DFT results

* LiBa₂₄Sb₆I₂₉ in Cm: HSEsol mean atomic volume 49.4 A^3/atom
* Hf4Ta2InPbB8 in P3m1: r2SCAN meta-GGA mean atomic volume 12.9 A^3/atom
* Lu2CrO6 in P212121: r2SCAN meta-GGA mean atomic volume 11.7 A^3/atom
* Ru₂TiGe in P4/mmm: HSE06 hybrid DFT mean atomic volume 13.6 A^3/atom
* NiB₃₆N₃₆ in P3m1: r2SCAN+rVV10 mean atomic volume 8.9 A^3/atom
* Mg₂AlO₂(BO₃) in Pbam: r2SCAN meta-GGA mean atomic volume 8.9 A^3/atom
* V₄CoNi₃Cu₄ in P2/m: r2SCAN meta-GGA mean atomic volume 11.6 A^3/atom
* Cs2Mg25Te26 in P-4m2: r2SCAN+rVV10 mean atomic volume 34.0 A^3/atom
* Re2Fe in I4/mmm, no spin: r2SCAN meta-GGA mean atomic volume 13.4 A^3/atom
* 2H-niobium(IV) telluride: rev-vdW-DF2 mean atomic volume 26.2 A^3/atom; vs observed: NbTe2 (C2/m): volume = 26.20 Å³/atom (diffraction)
* BiScO₄ in I4₁md: r2SCAN+rVV10 mean atomic volume 12.8 A^3/atom
* Sc₁₂V₈C₁₉ in R-3m: DFT-LDA mean atomic volume 10.8 A^3/atom
* Zr₂BN in Cmcm: r2SCAN meta-GGA mean atomic volume 12.9 A^3/atom
* La4Cu2O5Se2 in P-4m2: r2SCAN meta-GGA mean atomic volume 18.3 A^3/atom
* RaBON in R-3c: r2SCAN+D4 mean atomic volume 16.1 A^3/atom
* Sr₂Pt₂Al in C2/c: r2SCAN meta-GGA mean atomic volume 23.8 A^3/atom
* Pr₂ScGaO₆ in P2₁/c: r2SCAN meta-GGA mean atomic volume 12.4 A^3/atom
* Ac₂MgGeO₆ in C2/m: HSE06 hybrid DFT mean atomic volume 12.2 A^3/atom
* Ba2ZnO2Cl2 in Cmce: r2SCAN meta-GGA mean atomic volume 20.9 A^3/atom
* In₃Te₂Se₂ in C2/m: r2SCAN+rVV10 mean atomic volume 27.9 A^3/atom
* Sc₁₈Hf₄Zn₄₁ in P1: r2SCAN meta-GGA mean atomic volume 17.2 A^3/atom
* NdRhO3 in Cmcm: r2SCAN meta-GGA mean atomic volume 11.9 A^3/atom; vs observed: NdRhO3 (Pnma): volume = 12.01 Å³/atom (294 K, diffraction)
* HfZr2Pd3 in P4mm: r2SCAN meta-GGA mean atomic volume 18.5 A^3/atom
* indium monobromide in Cmcm: HSE06+D3 mean atomic volume 30.7 A^3/atom; vs observed: volume = 32.67 Å³/atom (diffraction)